DFT-HSE06 run on Ta2O5 [C2/m], +1.2% uniaxial strain along [100] finished: calculated smallest direct gap = 4.773 eV; vs measured: unstrained Ta2O5 (Amm2): band gap = 4.0 eV (powder, diffuse reflectance)
mBEEF run on trigonal SiO₂ [P3̄m1] finished: onset of strong absorption (10 per μm) = 8.776 eV, reflectance at 589 nm = 6.568 %, refractive index at 589 nm = 1.689, extinction coefficient at 589 nm = 0.000, refractive index at 193 nm = 1.817, extinction coefficient at 193 nm = 0.000; vs measured: SiO2 (quartz, P3121): refractive index = 1.553 (at 589.3 nm, 293 K)